First-principles data

crystal, symmetry, system, method, remark, mean atomic volume [A^3/atom], expt.
Al5N2As2Sb, R3m, -, hybrid DFT (HSE06), -, 18.3, -
ordered Ba0.5Ca1.5Zn, No. 99, -, DFT (r2SCAN), -, 33.0, -
cadmium telluride (CdTe), -, under uniaxial strain of -0.5% in the [111] direction, rMS-RPBEl, -, 35.7, unstrained CdTe (F-43m): volume 34.01 Å³/atom (diffraction)
ordered Hg0.4Zn0.6S, No. 160, -, DFT (r2SCAN), -, 22.0, -
silver (Ag), -, -, optB86b-vdW, -, 17.1, volume 17.06 Å³/atom (diffraction)
ordered CuGa0.5Al0.5Te2, No. 121, -, PET-OMAD-S+D3(BJ) (machine-learned potential), -, 26.0, -
ordered SnS0.5Se0.5Te, No. 156, -, BEEF-vdW, doubtful: it relaxed to a cell whose proportions differ from the given one's by over 8%, 30.2, -
Mg2STe, P3m1, at 2 GPa, DFT (PBEsol), -, 26.4, -
ordered Cs0.5Rb0.5LaO2, No. 187, -, r²SCAN+D3(BJ), -, 20.2, -
TiIrGe, No. 187, under uniaxial strain of -1.5% in the [0001] direction, hybrid DFT (HSE06), -, 14.6, -
Na3InI2Cl4, P-1, +3% biaxial strain in the (001) plane, hybrid DFT (HSE06), -, 31.2, -
rhombohedral europium oxyfluoride, -, -, HISS, -, 13.9, -
TaHfInC, No. 187, -, MS0, -, 16.1, -
LaIrAl6, No. 123, -, SG4, -, 19.1, -
Ag4O3, No. 141, -, hybrid DFT (HSE06), -, 16.4, -
BaScCuS3, Cmcm, -, DFT (r2SCAN), -, 21.4, -
SrNiSiGe2, No. 42, -, HSE12s, -, 18.1, -
Sr2Cu3Sn, No. 166, -, DFT (r2SCAN), -, 21.5, -
LiHfIrSn, No. 216, -, DFT (r2SCAN), -, 16.6, -
Au2AgSn, P4/mmm, -, DFT (PBEsol), -, 18.7, -
germanium dioxide (GeO2), No. 14, -, hybrid DFT (HSE06), -, 15.9, GeO2 (P42/mnm): volume 9.21 Å³/atom (diffraction)
Ca2MgO3, No. 71, -, rigid-ion Morse (force field), -, 12.3, -
Hf6N2O, P-31m, at 7.5 GPa, HISS, -, 14.7, -
In2SMoO8, No. 65, -, MACE-MPA-0 (machine-learned potential), -, 11.5, -